How well do first-principles methods describe Cs3TiF7 (P4/mbm)?

Lattice constant a: calculated: DFT (PBE) 8.645 Å | expt.: 8.473 Å (diffraction)
Volume: calculated: r²SCAN+rVV10 19.57 Å³/atom; DFT (r2SCAN) 20.29 Å³/atom; PET-MAD-S 1.6 (machine-learned potential) 20.16 Å³/atom; DFT (PBE) 21.63 Å³/atom; DFT (PBEsol) 19.54 Å³/atom | expt.: 20.60 Å³/atom (diffraction)
Lattice constant c: calculated: DFT (PBE) 6.361 Å | expt.: 6.313 Å (K3SiF7 type)